- tetragonal Au8Cd19Hg20Pd14S14 (space group P-4m2): r²SCAN+rVV10 net magnetic moment μ 0.00 μB per atom
- monoclinic NiO4Te (space group P21/c): r²SCAN+U net magnetic moment μ 0.00 μB per atom
- monoclinic Fe2S8SiZn3 (space group P21): DFT (r2SCAN) bulk modulus B0 40 GPa
- tetragonal CoSe (space group P4/nmm): r²SCAN+rVV10 volume 18.7 A^3/atom [observed: CoSe (P63/mmc): volume = 15.12 Å³/atom (diffraction)]
- Tb4CoCd (space group F-43m), (110) surface, no spin: DFT (r2SCAN) work function 3.25 eV
- MoF6·H2O (space group C2): hybrid DFT (HSE06) theoretical Eg (direct) 4.64 eV
- tetragonal N2SiSr (space group I-42d): DFT (r2SCAN) volume 13.1 A^3/atom [observed: N2SiSr (P21/c): volume = 13.81 Å³/atom (diffraction)]
- rhombohedral ScAlO3 (scandium aluminate) (space group R3c): DFT (r2SCAN) bulk modulus B0 195 GPa [observed: ScAlO3 (Pnma): bulk modulus = 218 GPa (isothermal equation of state from diffraction to 5.2 GPa)]
- K2TlBi2F10 (space group P21/c): derived from G0W0 from HSE06 ΔEg (G₀W₀ − HSE06) 2.33 eV
- orthorhombic GaMn4NiRhSi (space group Pmm2): DFT (r2SCAN) spin-spiral stabilization energy relative to the most stable collinear configuration 16.6 meV per magnetic atom, spin-spiral rotation angle per unit length 206 ° per nm, real-space periodicity of the spiral magnetic order 17 Å, angular deviation δθ from collinearity for the nearest twisted spin pair in the magnetic spiral 41 °
- monoclinic Bi2Rh (010) surface (space group P21/c): r²SCAN+rVV10 work function 4.37 eV
- tetragonal Mn4N3 (space group I4/mmm): DFT (r2SCAN) density 6.14 g/cm3, energy relative to competing phases 27 meV per atom, energy of cohesion 4.46 eV per atom, N(EF) 0.34 per eV per atom
- tetragonal Co3CuGa2Ti2 (space group P42/mcm): DFT (PBEsol) formation energy from the elements -0.47 eV per atom
- monoclinic CTa3 (space group C2/m): DFT (r2SCAN) density 15.37 g/cm3, energy relative to competing phases 65 meV per atom, energy of cohesion 8.33 eV per atom, N(EF) 0.46 per eV per atom
- cubic BaO3W (space group Pm-3m): DFT (r2SCAN) net magnetic moment μ 0.00 μB per atom
- triclinic Ba6Cs12MnMo11O48 (space group P1): r²SCAN+U formation energy from the elements -2.37 eV per atom
- cubic IORb3 (space group Pm-3m): DFT (r2SCAN) volume 34.7 A^3/atom
- tetragonal As2Be4S (space group I-4m2): r²SCAN+rVV10 formation energy from the elements -0.45 eV per atom
- ZrCoAs (space group F-43m), type: ZrBeSi: the RPA on a second structure type (on r²SCAN's orbitals) RPA total energy of the ZrBeSi-type polymorph relative to this structure 117 meV per atom
- tetragonal Bi3Ca8FeN2O (space group P4/mmm): r²SCAN+rVV10 volume 22.1 A^3/atom
- orthorhombic Li2MnNi5O8 (space group Cmcm): r²SCAN+U net magnetic moment μ 0.00 μB per atom
- MnF4 (space group Cmce): r²SCAN+U modulus of rigidity (G) 22 GPa, Young modulus 54 GPa
- orthorhombic PbAl2O4 (lead aluminate) (space group Ama2): DFT (r2SCAN) volume 14.2 A^3/atom [observed: volume = 14.14 Å³/atom (diffraction)]
- monoclinic FeS (iron(II) sulfide) (space group C2/c): DFT (r2SCAN) largest site-resolved magnetic moment 3.23 μB, magnetisation μ0M 0.00 T, magnetic energy difference ΔE = E_other − EFM (lowest-energy other order) -187 meV per magnetic atom [observed: FeS (hexagonal): ordered moment = 4 μB (for Fe, neutron diffraction)]